Calculated properties

PBEsol predicts that CuAlHf₂O₆ in R3 (at 8 GPa) has a calculated band gap of 1.72 eV. B3LYP gives Sb₂Te₃ in P-3m1 (remark: doubtful: the step to a band edge, which was taken from another method's bands, may not hold here) a calculated band gap of 1.08 eV. Experimentally, Sb2Te3 (R-3m) has a band gap of 0.28 eV. HSE06 gives GaAl5N6 in P3m1 (-3% uniaxial strain along [0001]) a calculated band gap of 4.21 eV. HSE06 gives TaIrPtZn in I-4m2 a calculated band gap of 0.00 eV.